Simulation summary

PET-OMAD-S (machine-learned potential) predicts that 51R-SiC has an energy of formation of -0.27 eV per atom. As measured, SiC (cubic, beta, F-43m) has a formation enthalpy of -65.3 kJ/mol, or -0.338 eV/atom (298.15 K).
LDA predicts that intermetallic NiMn (P4/mmm) (remark: doubtful: it includes the strain energy of another functional's geometry) has an energy of formation of -0.02 eV per atom.
PW91 predicts that the titanium niobium silicide TiNbSi4 (F222) has an energy of formation of -0.54 eV per atom.
r²SCAN gives Sc2Mn2N3Cl3 (P-6m2) (remark: doubtful: it includes the strain energy of another functional's geometry) an energy of formation of -1.13 eV per atom.
PBE gives Li2SrTaNbSe7 (Cmmm) an energy of formation of -0.95 eV per atom.
r²SCAN+rVV10 predicts that GeSc4Te7 (P-3m1) has an energy of formation of -1.16 eV per atom.
PBE predicts that intermetallic TiCu (P-6m2) has an energy of formation of 0.10 eV per atom. As measured, TiCu (P4/nmm) has a formation enthalpy of -19.2 kJ/mol (powder, high-temperature calorimetry).
PBEsol predicts that the titanium zinc germanide TiZn2Ge (P4/mmm) has an energy of formation of -0.34 eV per atom.